We ran r2SCAN on PmCl2F (C2/c) and found that its density ρ is 4.39 g/cm^3 and its energy relative to the most stable decomposition products is 15 meV per atom.
When SrMnHf2O6 (R3) is calculated with r2SCAN+U, the largest atom-resolved magnetic moment is 4.29 Bohr magnetons, the magnetisation μ0M is 0.00 T and the lowest energy among non-FM spin configurations, referenced to FM is -4 meV per magnetic atom.
When rhombohedral V8O7F2 (R-3m) is calculated with r2SCAN+U+rVV10, the formation energy from the elements is -2.27 eV atom⁻¹.
We ran HSEsol on cubic Ra2SbI (Fm-3m) and found that its computed minimum direct band gap is 1.41 eV, its density ρ is 7.28 g/cm^3 and its energy relative to the most stable decomposition products is 52 meV per atom.
We ran PBE on cubic vanadium monoxide (Pm-3m) (NM calculation) and found that its density ρ is 5.55 g/cm^3, its cohesion energy is 6.24 eV atom⁻¹ and its density of states at the Fermi level is 0.64 per eV per atom. In the lab, VO (NaCl structure, Fm-3m) shows a density of 5.6 g/cm³ (about 15% Schottky vacancies, pyknometry). In the lab, VO (cubic, Fm-3m) shows a cohesive energy of 6.1555 eV per atom (0 K).
When CaLa2Ni2 (R-3m) is calculated with r2SCAN, the computed band gap is 0.00 eV.
When tetragonal sodium zinc phosphide (NaZnP) (P4/nmm) (gap: HSE06, wavelength: 589, thickness: 500) is calculated with r2SCAN with independent particles and HSE06's gap, where absorption reaches 1 per μm (remark: 0.53 eV above the gap), the optical absorption edge taken at α = 1 μm⁻¹ is 2.26 eV.
We ran r2SCAN on tetragonal Fe2Na2OSe2 (I4/mmm) and found that its magnetic moment is 0.00 Bohr magnetons per atom.
We ran PBE on ZrSF (P4/nmm) and found that its formation energy from the elements is -2.19 eV atom⁻¹.
When trigonal divanadium hydride (P3_221) is calculated with r2SCAN, the average volume per atom is 9.7 Å3/atom.
We ran r2SCAN+rVV10 on triclinic H2P2OF4 (P-1) and found that its magnetic moment is 0.00 Bohr magnetons per atom.
When tetragonal yttrium zirconium antimonide (YZrSb) (I4/mmm) is calculated with r2SCAN+rVV10 (remark: the magnetic order is undecided), the magnetic moment is 0.11 Bohr magnetons per atom.
When LiB3O5 (Amm2) is calculated with r2SCANh, the computed minimum direct band gap is 4.54 eV, the density ρ is 2.19 g/cm^3 and the energy relative to the most stable decomposition products is 176 meV per atom. Measurements on LiB3O5 (Pna21) find a band gap of 7.75 eV (298 K, direct) and a density of 2.47 g/cm³ (single crystal, X-ray density, X-ray diffraction).
We ran r2SCAN+D4 on monoclinic NbSe2Br2 (C2/m) and found that its average volume per atom is 26.2 Å3/atom. As measured, NbSe2Br2 (C2/m) has a volume of 25.58 Å³/atom (293 K, diffraction).
We ran PBE on ThCr2Si2-type Pd2BaAs2 and found that its density ρ is 7.65 g/cm^3, its cohesion energy is 3.81 eV atom⁻¹ and its density of states at the Fermi level is 0.44 per eV per atom.
When LuIr3Be2 (P6/mmm) is calculated with PBE, the average volume per atom is 14.4 Å3/atom.
When GdIr4B (Cmmm) is calculated with r2SCAN, the magnetic moment is 1.16 Bohr magnetons per atom.
When trigonal sodium gold arsenide (Na2AuAs) (P3_121) is calculated with r2SCAN with spin-orbit coupling, the spin-orbit split-off energy ΔSO (r2SCAN) is 0.121 eV, the VB-edge spin splitting Δv from r2SCAN is 10 meV, the Rashba parameter at the VBM (r2SCAN) is 0.17 eV Å, the fraction of the valence-band-edge spin texture along a single axis (r2SCAN) is 98 % and the overall uniaxial spin fraction at the valence band maximum in r²SCAN is 98 %.
We ran rev-vdW-DF2 on triclinic SiHBr3·H2O (P1) and found that its magnetic moment is 0.00 Bohr magnetons per atom.
When tetragonal lithium platinum hydride (Li2PtH4) (I4/mmm) is calculated with r2SCAN, the density ρ is 5.27 g/cm^3 and the cohesion energy is 3.07 eV atom⁻¹.
When cubic Y-Mg-Mn compound YMgMn4 (F-43m) is calculated with r2SCAN, the magnetic moment is 0.00 Bohr magnetons per atom.
We ran r2SCAN+U on LiNiPtO4 (Imma) and found that its density ρ is 7.29 g/cm^3.
When tetragonal MgIBr (I4_122) is calculated with r2SCAN, the formation energy from the elements is -1.37 eV atom⁻¹.
We ran r2SCAN on tetragonal calcium technetium oxide (CaTcO4) (I4_1/a) and found that its largest atom-resolved magnetic moment is 0.41 Bohr magnetons, its magnetisation μ0M is 0.00 T and its lowest energy among non-FM spin configurations, referenced to FM is -12.3 meV per magnetic atom.